Computed values

formula	space group	theory	result
cubic Ba4TiSb4	#218	r²SCAN+rVV10	net magnetic moment 0.00 μB/atom
double perovskite Sr2YSbO6	-	an estimate of Ce³⁺'s light (r²SCAN+U ΔSCF and a learned potential's force constants, scaled to measurement)	estimated energy of Ce³⁺'s 5d-4f emission 2.59 eV
tetragonal Zr3S	#86	r2SCAN	net magnetic moment 0.00 μB/atom
monoclinic Sr2Sb2O5	#11	HSE06	calculated band gap 3.13 eV
orthorhombic PtGeS	#29	r2SCAN	density 9.70 g/cm³; energy above competing phases -213 meV/atom; cohesive energy 4.85 eV/atom
LiMn2O3	P1	r²SCAN+U	shear modulus 67 GPa; Young's modulus 171 GPa
Ag2ZnSiSe4	I-4	HSE06	calculated band gap 1.97 eV
monoclinic Sc4V23FeGe24	#5	PBEsol	shear modulus 108 GPa; Young's modulus 264 GPa